Calculated properties

rhombohedral yttrium cobaltite (112̄0) surface (R3̄c, no. 167), 8.0 Å film by DFT (PBEsol) => nearest-neighbor distance averaged over all atoms 1.937 angstrom, z_max − z_min of the slab's atomic positions 7.274 angstrom, minimum interatomic distance 1.822 angstrom
Na4H3F (Pm-3m) by DFT (PBEsol) => bulk modulus B 30 GPa
PtS2 (P-3m1) by PBE+D3(BJ) => volume 17 Å^3/atom [experiment: volume = 18.26 Å³/atom (diffraction)]
orthorhombic SnGeO₄ (100) surface (Pmn2₁, no. 31), 9.2 Å film by DFT (PBEsol) => calculated Eg^dir 0.493 eV
orthorhombic CuSeS (100) surface (Pca2₁, no. 29), 12.0 Å film by WC => work function φ 5.3 eV
cubic NaO₃Br (001) surface (P2₁3, no. 198), 13.3 Å film by DFT (PBE) => VBM depth below vacuum 6.5 eV
orthorhombic antimony(III) telluride (100) surface (Immm, no. 71), 4.3 Å film by MACE-MPA-0 (machine-learned potential) => E_surf 0.2 J m⁻²
L12 ScIr₃ (111) surface, 6.7 Å film by DFT (PBE) (remark: doubtful: it includes the strain energy of another functional's geometry) => E_surf 2.2 J m⁻²
Mg2CdZn3O6 (P31m) by AM05 => volume 13 Å^3/atom
O3-type sodium cobalt oxide (112̄0) surface, 4.3 Å film by PBE+U (remark: doubtful: it includes the strain energy of another functional's geometry) => E_surf 2.1 J m⁻²
periclase (magnesium oxide), (110) surface, 22.5 Å film by DFT (PBEsol) => VBM depth below vacuum 4.7 eV [experiment: MgO (Fm-3m): ionisation energy = 9.1 eV (UPS)]
trigonal WMoS₃Te (P3m1, no. 156), neutral Vac_{W}, 24-atom cell, from the pure elements by rev-vdW-DF2 => defect formation energy 3.1 eV